Calculations on CdAu$_2$Ag$_6$Zn$_3$ (C2/m) with PET-OMat-S (machine-learned potential) yield an energy of formation of -0.09 eV/atom. With PET-OMat-S (machine-learned potential), we obtain for MgZn4S3Te2 (Imm2) a volume of 24.4 Å³/atom. With r²SCAN+D3(BJ), we obtain for Sb$_2$Se$_2$Te (R3m) (uniaxial [1$\bar{1}$00] strain of -1.2%) a volume of 28.7 Å³/atom. Experiment gives unstrained Sb2Se2Te (R3m) a volume of 28.79 Å³/atom (diffraction). With PET-OMat-S+D3(BJ) (machine-learned potential), we obtain for GaAl$_3$PAs$_3$ (P3m1) a volume of 22.1 Å³/atom.